Computed values

According to PBE+U, Ag5CoSi2O8 [C2] has a cell parameter a of 7.634 Å, a lattice constant b of 8.582 Å, a c-axis lattice parameter of 6.913 Å and a β angle of the conventional unit cell of 90.30 °.

According to PBEsol+D3(BJ), BiAlO3 [R3m] (at 7.5 GPa) has a directionally averaged hole effective mass (harmonic mean) of 1.388 m_0.

According to PBE, PrHg2 [P6/mmm] (+2.4% shear strain between [1-100] and [0001]) (remark: not the ground state) has a net spin moment of 0.90 Bohr magnetons per atom.

At the PBE level, Pb3Se2Te [C2/c] (-2.4% biaxial strain in the (100) plane) shows a cell parameter a of 7.907 Å, a lattice constant b of 13.14 Å, a c-axis lattice parameter of 7.574 Å, a D_calc of 8.077 g/cc, a ⟨d_NN⟩ of 3.096 Å and a distance from tellurium to the closest atom in its first coordination shell of 3.195 Å.

At the PBEsol level, 2H-GaSb (at 2 GPa) shows a volume of 27.5 A^3/atom.

At the PBEsol level, WMoCo6 [P-6m2] shows a volume of 11.1 A^3/atom.

According to PET-OMAD-S (machine-learned potential), SnSi4C5 [P3m1] has a volume of 11.4 A^3/atom.

At the PBE level, Si8C7Ge [Pm] (-1% biaxial strain in the (001) plane) shows a mean density of states in a window of roughly ±0.4 eV centred on E_F of 0.094 states/eV per atom, an E_strain of 3.684 meV atom⁻¹ and a mean in-plane stress (negative in compression) of -4.560 GPa.

At the r2SCAN level, an isolated sheet of GeWTe3 (on the lattice of GeCrTe3) shows a VBM depth below vacuum of 4.53 eV.

According to MACE-MPA-0+D3(BJ) (machine-learned potential), MgCdZn2Te4 [Pm] has a volume of 31.4 A^3/atom.

At the PBEsol level, YLuAl2O6 [P-3m1] shows a static k value of 15.7.

At the LAK level, Si2CGe [P63mc] (remark: doubtful: it includes the strain energy of another functional's geometry) shows a formation energy per atom of 0.45 eV/atom.

At the rigid-ion Morse (force field) level, SnGeSi4O12 [C2] (-1% biaxial strain in the (001) plane) shows an E_strain of 0.696 meV atom⁻¹ and a mean in-plane stress (negative in compression) of -0.768 GPa.

According to HSE06, SiGe3O8 [C2] has a calculated band gap of 5.80 eV.

According to GLLB-SC, CaCN2 [R-3m] (+4.5% shear strain between [0001] and [1-100]) has a directionally averaged hole effective mass (harmonic mean) of 1.373 m_0.

At the PBE level, CSi2O6 [C222] shows a formation energy per atom of -1.99 eV/atom.

According to PBE, MgZnO2 [R3m] (+0.5% biaxial strain in the (0001) plane) has a wavenumber of the lowest-lying optical phonon at the Brillouin zone centre (negative if imaginary) of 119.9 1/cm and an average high-frequency dielectric constant of 3.845.

According to PBEsol, rhombohedral LaFeO3 (at 4 GPa) has a volume of 11.5 A^3/atom. In experiments on LaFeO3 (Pnma) at ambient pressure, the volume is 12.10 Å³/atom (50 K, diffraction).

At the revPBE+D3 level, Ga6PAs5 [P3m1] (on the lattice of Al6PAs5) shows an effective mass of electrons of 0.05 m_0.

According to r2SCAN, PtS2 [P-3m1] (remark: doubtful: so small a gap may close between the k-points) has a calculated band gap of 0.10 eV. As measured, it has a band gap of 0.7 eV (powder, quoted from Hulliger).

At the PBE level, a sheet of CdZnBr4 shows a ⟨d_NN⟩ of 2.687 Å, a vertical height h between the lowest and highest atoms of 3.088 Å, a cell parameter a of 3.922 Å, a lattice constant b of 6.834 Å and an avg. NN distance at the Br site (3 neighbors) of 2.735 Å.

According to WC, W4S3Se5 [P3m1] (P3m1 order with 30% unlike pairs) has a calculated lowest direct bandgap of 1.274 eV.

At the revTPSS level, IrCoSi2 [P21] (+2.4% uniaxial strain along [001]) shows a calculated band gap of 0.00 eV.

At the HSE06@PBE level, Sn3Ge3N8 [P-6] shows a calculated lowest direct bandgap of 2.013 eV.